DFT results

La₄LuBiV₆O₂₄ (C2, #5) by r2SCAN → average volume per atom 13.0 Å³ per atom
AgAl₂ (Fm3̄m, #225) by r2SCAN → average volume per atom 18.4 Å³ per atom
CuBe2BS4 (Pmc21) by r2SCAN → average volume per atom 14.3 Å³ per atom
Ta₃Be₂AlC (Fd3̄m, #227) by r2SCAN → average volume per atom 13.2 Å³ per atom
Sc₂Pt₂BiSb (F4̄3m, #216) by HSE06 → average volume per atom 21.9 Å³ per atom
Zn₃BeS₄ (P4̄3m, #215) by r2SCAN → average volume per atom 18.2 Å³ per atom
PtS (platinous sulfide) (P6₂22, #180) by r2SCAN → average volume per atom 17.1 Å³ per atom [lab value: PtS (P42/mmc): volume 18.36 Å³/atom (diffraction)]
Mg₃Ta₃Au₄ (P4/mmm, #123) by r2SCAN → average volume per atom 17.7 Å³ per atom
CsBaSb (P4/nmm) by r2SCAN → average volume per atom 53.3 Å³ per atom
Pd₄Au₆Po₄Te₇ (C2/m, #12) by r²SCAN+rVV10 → average volume per atom 24.1 Å³ per atom
Bi2Se3 (Fddd) by r²SCAN+rVV10 → average volume per atom 30.7 Å³ per atom [lab value: Bi2Se3 (R-3m): volume 28.38 Å³/atom (diffraction)]
WB₂C₂ (P6̄m2, #187) by r2SCAN → average volume per atom 8.0 Å³ per atom
Li₅Si₃ (R3̄m, #166) by r2SCAN → average volume per atom 16.2 Å³ per atom
Au₄Sn (R3̄m, #166) by vdW-DF-cx → average volume per atom 18.4 Å³ per atom
PdSnS₄ (R3̄m, #166) by r²SCAN+rVV10 → average volume per atom 21.0 Å³ per atom
LaNb7O19 (P1) by HSE06 → average volume per atom 13.6 Å³ per atom [lab value: LaNb7O19 (P321): volume 12.58 Å³/atom (diffraction)]
Li2AuSn (F-43m) by PBEsol → average volume per atom 16.7 Å³ per atom [lab value: volume 16.68 Å³/atom (diffraction)]
stetindite (cerium(IV) orthosilicate) by HSE06 → average volume per atom 12.5 Å³ per atom [lab value: volume 12.49 Å³/atom (diffraction)]
CaMnSb₃ (Pbcm, #57) by r2SCAN → average volume per atom 25.8 Å³ per atom
CaCuPt₂O₆ (Cmmm, #65) by r²SCAN+U → average volume per atom 11.6 Å³ per atom
WSe₂ (tungsten(IV) selenide) (C2/m, #12) by r²SCAN+rVV10 → average volume per atom 21.3 Å³ per atom [lab value: WSe2 (P63/mmc): volume 20.15 Å³/atom (diffraction)]
Nb₂SiTe₄ (P2₁/c, #14) by r²SCAN+rVV10 → average volume per atom 26.1 Å³ per atom
CaPb₄Te₅ (I4/mmm, #139) by r²SCAN+rVV10 → average volume per atom 33.9 Å³ per atom
Ba₇PbMn₆O₂₀ (Cm, #8) by r²SCAN+U → average volume per atom 14.0 Å³ per atom